First-principles data

zinc blende InN, neutral indium vacancy defect, 32-atom simulation cell | DFT (PBEsol) | mean outward shift of the defect site's first shell of neighbours 0.235 Å | largest shift of a host atom 0.235 Å
ordered Hg<sub>0.5</sub>Zn<sub>0.5</sub>S<sub>0.5</sub>Se<sub>0.5</sub> in P3m1, (11-20) slab, 4.0-Å-thick slab | DFT (PBEsol) | calculated band gap 1.9 eV
Au3Cu in Pm-3m | DFT (r2SCAN) | density of states within about 0.4 eV of the Fermi level 0.280 states/eV per atom
In<sub>2</sub>NP in P3m1, (11-20) slab, 7.8-Å-thick slab | PET-OMAD-S (machine-learned potential) | surface energy 0.5 J/m²
stishovite (SiO<sub>2</sub>), antimony at the silicon position, 1 in every 8 substituted | PET-OMat-S+D3(BJ) (machine-learned potential) | substitution energy 7.3 eV
HfNi<sub>2</sub>Si<sub>2</sub> in I4/mmm, (100) slab, 3.7-Å-thick slab | DFT (PBE) | work function 4.2 eV
MoSSe in Cm, two-dimensional crystal, 5 monolayers | DFT-LDA (remark: doubtful) | electron affinity 4.7 eV
2-MnP4 in P-1, (001) surface, 9.8 Å film | DFT (PBE) (remark: doubtful) | surface energy 1.7 J/m²
Pd, (10-10) thin film, t ≈ 9 Å, outermost Pd atoms replaced with Cu | DFT (PBEsol) | work function 4.9 eV
LaRu<sub>2</sub>P<sub>2</sub> in I4/mmm, copper at the ruthenium position, 1 in every 10 substituted | SevenNet-l3i5 (machine-learned potential) | substitution energy 0.9 eV
zinc-blende NbN in F-43m, (110) surface, 6.7 Å film | DFT (r2SCAN) | work function 4.1 eV [experimental value: NbN (phase not stated): work function = 3.92 eV]
Cs<sub>2</sub>PtBr<sub>6</sub>, (110) thin film, around 8 Å in thickness, indices relative to the ordered structure's axes, outermost Br exchanged for I | HSE06@PBE | ionization potential 6.4 eV
IrPtPd<sub>2</sub>Si<sub>4</sub> in Pm, neutral oxygen interstitial defect, 32-atom simulation cell | r2SCAN+rVV10 | density of states within about 0.4 eV of the Fermi level 0.190 states/eV per atom
ordered SnS<sub>1.5</sub>Se<sub>0.5</sub> in Cm, two-dimensional crystal, 1 layer thick | PBE+D3(BJ) | cleavage energy 0.3 J/m²
NiAs-type AuSn | TPSS (remark: doubtful) | density of states within about 0.4 eV of the Fermi level 0.317 states/eV per atom
CaZrSb<sub>2</sub> in R-3m, (11-20) slab, 6.3-Å-thick slab | DFT (PBE) | surface energy 0.9 J/m²
AlInB4N3P3 in Cm | DFT (PBEsol) (remark: doubtful: the cell and its end members may not have kept one structure) | energy of mixing from Al2B4N3P3 and In2B4N3P3 in the Cm structure 58.13 meV/atom
Ba<sub>2</sub>ZnBiSb in Ima2 | LDA (VWN) (remark: doubtful: the gap is so narrow that the bands may be inverted) | mean electron effective mass 0.61 electron masses
Ga2AlAsSb2 in P3m1, (11-20) surface, 6.4 Å film | DFT-LDA (remark: doubtful: it includes the strain energy of another functional's geometry) | surface energy 0.7 J/m²
ordered W<sub>0.5</sub>Mo<sub>0.5</sub>N in Pnnm, (100) slab, 9.8-Å-thick slab | DFT-LDA | density of states within about 0.2 eV of the Fermi level 0.472 states/eV per atom
Mg2Ag in I4/mmm, (001) surface, 5.0 Å film | WC (remark: doubtful: the k-mesh, or the interpolation on it, may be too coarse) | density of states within about 0.2 eV of the Fermi level 0.446 states/eV per atom
NaTiSi<sub>2</sub>O<sub>6</sub> pyroxene in C2/c, neutral oxygen vacancy defect (site 2 of 3), 40-atom simulation cell | DFT (PBE) | net spin moment of the cell 4 μB | largest spin moment on one atom 0.914 μB
SrAg<sub>2</sub>Si<sub>2</sub> in I4/mmm | vdW-DF-C09 (remark: doubtful: it includes the strain energy of another functional's geometry) | formation energy -0.4 eV per atom
ZnSiN<sub>2</sub> in R3m | PBE+D3(BJ) | bulk modulus 180 GPa
CdTeMoO<sub>6</sub> in P-42<sub>1</sub>m | PBE+D3(BJ) | lattice constant a 5.280 Å | lattice constant c 9.077 Å | density 5.670 g/cm³ | mean distance to the nearest neighbour 1.867 Å | mean spacing of the layers 9.077 Å [experimental value: a = 5.284, c = 9.059 Å (diffraction), density = 5.682 g/cm³ (tetragonal, calculated from X-ray cell)]
Pt<sub>3</sub>Bi<sub>2</sub>S<sub>2</sub> in I2<sub>1</sub>3 | DFT (PBE) | lattice constant a 8.561 Å [experimental value: a = 8.411 Å (diffraction)]
zinc blende BN, (110) slab, 14.0-Å-thick slab | DFT (PBEsol) | electron affinity 4.3 eV [experimental value: BN (cubic, F-43m): electron affinity = -0.3 eV]
Ge7Si3 in R3m | GFN1-xTB (tight binding) | shear modulus (Hill average) 37.95 GPa | Young's modulus (Hill average) 97.27 GPa | elastic constant C11 129.9 GPa | elastic constant C12 49.75 GPa | elastic constant C13 43.24 GPa
TaS<sub>2</sub>, neutral sulfur vacancy defect in a sheet, supercell of 36 atoms, under sulfur-rich conditions | DFT (r2SCAN) (remark: doubtful) | formation energy 2.0 eV
PbSn<sub>4</sub>SeTe<sub>4</sub> in I4mm, (110) slab, 12.8-Å-thick slab | DFT (PBE) | ionization potential 4.2 eV
Hf3TaC2N2 in R-3m, Ti substituting for Hf (next to 6 N), 1 in 12 | DFT (PBE) | lattice constant a 3.209 Å | lattice constant c 31.37 Å | mean distance from the doped site to its 6 nearest neighbours 2.245 Å | change in volume per atom -0.929 %
AgCuS in Pnma, (010) slab, 7.9-Å-thick slab | DFT (PBEsol) | surface energy 0.4 J/m²